Si$_{7}$Ge$_{3}$Sn$_{4}$ (space group R3m, No. 160), +3% equibiaxial strain in (10$\bar{1}$0)
functional: PET-OMAD-S (machine-learned potential)
volume: 25.1 Å³ per atom

HfTi3O8 (space group P2), +0.75% biaxial strain in the (001) plane
functional: PBE
volume: 11.1 Å³ per atom

Pb$_{2}$ZrTiO$_{6}$ (lead zirconate titanate 50/50) (space group Pmm2, No. 25), Pm before optimization
functional: SevenNet-0 (machine-learned potential)
volume: 14.5 Å³ per atom

VNiSi (space group Pnma, No. 62)
functional: PBE
largest spin moment on one atom: 0.000 μB

Pb$_{4}$SnTe$_{5}$ (space group I4/mmm, No. 139)
functional: PET-MAD-S 1.6 (machine-learned potential)
shear modulus (Hill average): 20.25 GPa
Young's modulus (Hill average): 51.72 GPa
elastic constant C11: 65.42 GPa
elastic constant C12: 45.10 GPa
elastic constant C13: 5.38 GPa
elastic constant C33: 105.1 GPa

Pb6ZnS7 (space group R-3m)
functional: MACE-MPA-0 (machine-learned potential)
formation energy: -0.50 eV per atom

In$_{3}$GaSbP$_{3}$ (space group R3m, No. 160)
functional: PET-OMAD-S (machine-learned potential)
volume: 26.1 Å³ per atom

Ta$_{3}$Si$_{3}$CGe$_{5}$ (space group P3m1, No. 156)
functional: LDA
volume: 19.2 Å³ per atom

SnSi$_{5}$C$_{4}$Ge$_{2}$ (space group P3m1, No. 156), +2.4% uniaxial deformation along [1$\bar{1}$00]
functional: PBE
remark: doubtful
energy relative to the unstrained cell: 3.784 meV/atom

spinel FeCr2S4 (space group Fd-3m)
functional: PET-OMat-S (machine-learned potential)
volume: 17.7 Å³ per atom
expt.: volume = 17.83 Å³/atom (diffraction)

Al$_{3}$Sb$_{2}$As (space group I$\bar{4}$m2, No. 119)
functional: PET-OMat-S (machine-learned potential)
formation energy: -0.23 eV per atom

Pt$_{2}$Co$_{2}$SiGe$_{3}$ (space group Pm, No. 6)
functional: MACE-MPA-0 (machine-learned potential)
remark: without LO-TO splitting
highest zone-center phonon frequency: 393 cm⁻¹

GeSSe (space group P3m1, No. 156), -2.4% equibiaxial strain in (0001)
functional: PBE+D3(BJ)
lowest optical phonon at the zone centre (negative if imaginary): 118.7 cm⁻¹

InGa$_{5}$N$_{6}$ (space group R3, No. 146)
functional: r²SCAN
calculated band gap: 1.68 eV

B1 hafnium mononitride
functional: RPBE
remark: doubtful: it includes the strain energy of another functional's geometry
energy relative to the P63/mmc structure: -21.08 meV/atom

Ni$_{3}$Fe (space group I4/mmm, No. 139), -0.75% uniaxial deformation along [110]
functional: PBE
lattice constant a: 3.527 Å
lattice constant c: 7.110 Å
density: 8.708 g/cm³
mean distance to the nearest neighbour: 2.485 Å
shortest distance from Fe to its first shell of neighbours: 2.485 Å
longest distance from Fe to its first shell of neighbours: 2.504 Å

NiCoPtSi6 (space group No. 44)
functional: revPBE
remark: doubtful: it includes the strain energy of another functional's geometry
formation energy: -0.36 eV per atom

D022 niobium trialuminide
functional: r²SCAN+rVV10
calculated band gap: 0.00 eV
expt.: NbAl3 (phase not stated): band gap = 0 eV (metallic, no gap)

CaPd$_{5}$ (space group P6/mmm, No. 191), +1.6% equibiaxial strain in (0001)
functional: SevenNet-0 (machine-learned potential)
energy relative to the unstrained cell: 4.477 meV/atom
mean in-plane stress, positive in tension: 2.349 GPa

Al$_{2}$SiO$_{5}$ (space group Pnma, No. 62), in the Ga$_{2}$SiO$_{5}$ lattice
functional: PBE
mean distance to the nearest neighbour: 1.719 Å
mean distance from the Al site to its first shell of neighbours: 1.932 Å

K$_{5}$AuPSb (space group P6$_{3}$mc, No. 186)
functional: PET-MAD-S 1.6+D3(BJ) (machine-learned potential)
remark: without LO-TO splitting
highest zone-center phonon frequency: 339 cm⁻¹

SrPbPI (space group Pmm2)
functional: PBE+D3(BJ)
lowest optical phonon at the zone centre (negative if imaginary): -30.62 cm⁻¹

hcp elemental silver
functional: PBEsol
volume: 16.7 Å³ per atom
expt.: volume = 17.81 Å³/atom (diffraction)

CdS (space group P3221)
functional: r²SCAN+rVV10
remark: doubtful: the cell is unstable against strain in DFT
bulk modulus: 87 GPa
expt.: CdS (hexagonal, P63mc): bulk modulus = 59 GPa (293 K, polycrystal average from single-crystal data)